PBEsol run on In2AlGaO6 (P-6m2) finished: volume = 11.3 Å³/atom
LAK run on InGa2N3 (Imm2) finished: volume = 13.1 Å³/atom
PBEsol run on BC8 Sn finished: volume = 31.4 Å³/atom; vs measured: Sn (I41/amd): volume = 27.06 Å³/atom (298 K, diffraction)
AM05 run on LuF3 (P-3m1), at 12 gigapascals finished: volume = 12.5 Å³/atom
LDA run on Ge2As2Te5 (P-3m1), +0.5% axial strain in the [11-20] direction finished: volume = 25.8 Å³/atom
PBE run on WTi4C5 (R-3m), (10-10) biaxial strain, ε = +1% finished: volume = 10.4 Å³/atom
PBE run on C14 ScFe2 (P6_3/mmc) finished: volume = 14.0 Å³/atom; vs measured: ScFe2 (Fd-3m): volume = 14.53 Å³/atom (diffraction)
r2SCAN run on Cr5B2Si (I4/mcm) finished: volume = 9.9 Å³/atom
revPBE+D3(BJ) run on wurtzite CdO (P63mc) finished: volume = 16.8 Å³/atom; vs measured: CdO (Fm-3m): volume = 12.94 Å³/atom (diffraction)
PBEsol run on WCu (P4/nmm), (100) biaxial strain, ε = -0.8% finished: volume = 13.8 Å³/atom
RPBE run on cubic Ag2O (Pn-3m) finished: volume = 19.6 Å³/atom; vs measured: volume = 17.50 Å³/atom (diffraction)
PBE run on Sn2BiTaO6 (R-3) finished: volume = 15.3 Å³/atom
revPBE+D3(BJ) run on cinnabar (HgS) finished: volume = 22.9 Å³/atom; vs measured: volume = 23.55 Å³/atom (diffraction)
r2SCAN run on Zr4SSe7 (C2) finished: volume = 33.7 Å³/atom
SevenNet-0 (machine-learned potential) run on RbLiMgF4 (P4/mmm) finished: volume = 15.9 Å³/atom
PET-OMat-S (machine-learned potential) run on GaAl5P2Sb4 (Cm), +4.5% axial strain in the [010] direction finished: volume = 27.3 Å³/atom